DFT results

orthorhombic GaLaO3
functional: r²SCAN
Ga quadrupolar coupling constant C_Q (absolute value): 1.90 MHz
highest Ga NQR frequency: 0.957 MHz
experiment: quadrupole coupling = 2 MHz (for Ga, for ⁶⁹Ga, by solid-state NMR, on a powder)

Pd7MnSb2As2 (I4/mmm, tetragonal)
functional: r²SCAN
Sb quadrupolar coupling constant C_Q (absolute value): 91.0 MHz
highest Sb NQR frequency: 27.3 MHz
electric field gradient V_zz at As: -9.27 ×10²¹ V/m²
η of the EFG at As: 0.00
As quadrupolar coupling constant C_Q (absolute value): 69.7 MHz
highest As NQR frequency: 34.9 MHz

Al3PdZr3Ge2 (P-62m, hexagonal)
functional: r²SCAN
Pd quadrupolar coupling constant C_Q (absolute value): 33.4 MHz
highest Pd NQR frequency: 10.0 MHz
electric field gradient V_zz at Al: -1.58 ×10²¹ V/m²
η of the EFG at Al: 0.03
Al quadrupolar coupling constant C_Q (absolute value): 5.59 MHz
highest Al NQR frequency: 1.68 MHz

Ca2MgCu (Cmcm)
functional: r²SCAN
Mg quadrupolar coupling constant C_Q (absolute value): 1.78 MHz
highest Mg NQR frequency: 0.485 MHz
electric field gradient V_zz at Cu: 1.24 ×10²¹ V/m²
η of the EFG at Cu: 0.87
Cu quadrupolar coupling constant C_Q (absolute value): 6.61 MHz
highest Cu NQR frequency: 3.69 MHz